Simulation summary

## Pd<sub>2</sub>In<sub>3</sub> [P-3m1, no. 164], thallium at the indium position (11-fold site), sublattice concentration 1/27
GGA-PBEsol results
density of states N(E) averaged over approximately E<sub>F</sub> ± 0.4 eV: 0.272 states/eV per atom

## SnBr<sub>2</sub> [P-3m1, no. 164]
HSEsol results
calculated E<sub>g</sub>^dir: 2.629 eV
experiment: SnBr2 (Pnma): band gap 3.5 eV (single crystal, 300 K, optical absorption)

## ZrTaC<sub>2</sub> [Pmmn, no. 59], (0 1 0) surface plane, 9.1 Å thick
r²SCAN results
vacuum work function: 3.45 eV

## Mg2Cd2STe3 [Cm], (010) surface, 6.7 Å film
TASK results
VBM depth below vacuum: 5.79 eV

## ordered ZnS<sub>0.2</sub>Te<sub>0.1</sub>Se<sub>0.7</sub> [C2, no. 5], pair in the middle configuration
HSE results
calculated maximum gap around the Fermi energy: 2.357 eV
calculated HOMO-LUMO energy gap ΔE<sub>HL</sub>: 2.357 eV

## Ti3NbRu4 [P4/mmm], (110) surface, 4.3 Å film
r²SCAN results
average nearest-neighbor distance: 2.517 angstrom
slab thickness between the outermost nuclei: 2.220 angstrom
shortest nearest-neighbor distance: 2.491 angstrom

## TiTaCo<sub>2</sub>Al<sub>4</sub> [Pmm2, no. 25], niobium at the tantalum position, sublattice concentration 1/4
AM05 results
remark: doubtful: it includes the strain energy of another functional's geometry
substitution energy: -0.25 eV

## HgSnBi2 [Fm-3m]
PET-OMAD-S (machine-learned potential) results
ΔH<sub>f</sub>: 0.06 eV per atom

## Ba<sub>3</sub>Cr<sub>2</sub>O<sub>8</sub> [R-3m, no. 166], iron at the chromium position, sublattice concentration 1/4
r²SCAN results
remark: doubtful: it includes the strain energy of another functional's geometry
substitution energy: 2.89 eV

## Ta<sub>2</sub>Mo<sub>5</sub> [I4/mmm, no. 139]
GGA-PBEsol results
lowest optical phonon frequency at Γ (imaginary shown as negative): 76.49 cm^-1

## ScVF<sub>6</sub> [Fm-3m, no. 225], neutral scandium antisite on the vanadium site, cell size N<sub>atoms</sub> = 32
r²SCAN results
remark: doubtful: the cells may be in different spin or electronic states, so their differences needn't come from the stated change
density of states N(E) averaged over approximately E<sub>F</sub> ± 0.4 eV: 0.306 states/eV per atom

## Ti5Mn4Co [P4/mmm]
r2SCAN+rVV10 results
remark: doubtful
density of states N(E) averaged over approximately E<sub>F</sub> ± 0.2 eV: 0.749 states/eV per atom
spin polarization near E<sub>F</sub>: -64.73 %
maximum site-projected spin moment: 2.034 μB